Simulation summary

tetragonal TlInSe2 (I4/mcm), (101) surface, 10.4 Å film | MACE-MPA-0 (machine-learned potential) | surface energy per unit area 0.31 J/m²
demicheleite-(Cl) (bismuth sulfide chloride), neutral Bi vacancy defect (Vac_{Bi}), 24-atom supercell | HSE06@PBE | theoretical widest gap in the density of states around EF 1.089 eV | theoretical HOMO-LUMO gap 0.690 eV | total spin magnetic moment of the cell 1 Bohr magnetons | maximum local spin moment 0.134 Bohr magnetons [experiment: undoped BiSCl (Pnma): band gap 1.89 eV (experimental value quoted from Springer Materials)]